Computed values

FeAlO4 (space group P21/c) by DFT-HSE06 (remark: not the ground state) -> volume 8.9 Å³ per atom
ZrSc2Fe3Pt6 (space group C2/m) by PBEsol+DMFT -> largest lasting moment of a d shell in the paramagnet 2.418 μB, largest instantaneous moment of a d shell 2.642 μB
RbCsAg2Au2P2 (space group C2) by r²SCAN+D3(BJ)-ATM (remark: doubtful) -> mean electron mass 0.36 electron masses
LuRhF6 (space group R-3) by DFT-HSE06 (remark: doubtful: it relaxed to a cell whose proportions differ from the given one's by over 8%) -> volume 16.0 Å³ per atom
Ga5AlN6 (space group Cmmm), -1% biaxial strain in the (001) plane by DFT-PBEsol -> energy relative to the unstrained cell 2.303 meV/atom, mean in-plane stress, positive in tension -4.095 GPa
TiNi5 (space group Cmmm), -2% uniaxial strain along [001] by DFT-r2SCAN -> lowest optical phonon at the zone centre (negative if imaginary) 174.6 cm⁻¹
AsNbO4 (space group Cmc21) by SevenNet-l3i5 (machine-learned potential) -> volume 13.9 Å³ per atom
BaO2 (space group Immm) by DFT-r2SCAN -> volume 18.3 Å³ per atom [expt.: BaO2 (I4/mmm): volume 16.33 Å³/atom (diffraction)]
ZrRu2Si (space group Fm-3m), -2% uniaxial strain along [001] by evGW0@r²SCAN -> theoretical smallest direct gap 0.853 eV
TiGeO4 (space group Cmmm) by DFT-r2SCAN -> volume 9.9 Å³ per atom
beta-HgS by DFT-PBEsol (remark: doubtful) -> mean lattice thermal conductivity at 300 K 1.717 W/(m K), mean lattice thermal conductivity at 300 K with a single isotope of each element 1.723 W/(m K)
YZrLi2 (space group Fm-3m), on the lattice of YZrZn2 by DFT-PBEsol -> resistivity at 300 K 49.1 μΩ cm
MgCd2Zn3O6 (space group P3m1) by DFT-HSE06 -> energy of formation -1.52 eV per atom
Ba2Rh4Ge2AsP (space group Amm2) by DFT-HSE06 -> density of states within about 0.4 eV of the Fermi level 0.329 states/eV per atom, shear modulus (Hill average) 47.53 GPa, Young's modulus (Hill average) 119.3 GPa, highest zone-centre vibration of the computed cell 354.1 cm⁻¹, Poisson's ratio (Hill average) 0.255, longitudinal speed of sound in a polycrystal 4.418 km/s
PdCo2InSb (space group P3m1) by DFT-r2SCAN (remark: without LO-TO splitting) -> top optical phonon 285 cm⁻¹
PdAuZn (space group I4mm), +2.25% biaxial strain in the (001) plane by MS-PBEl -> density of states within about 0.2 eV of the Fermi level 0.314 states/eV per atom, mean Fermi velocity 8.299 10⁵ m/s, energy relative to the unstrained cell 2.501 meV/atom, mean in-plane stress, positive in tension 0.443 GPa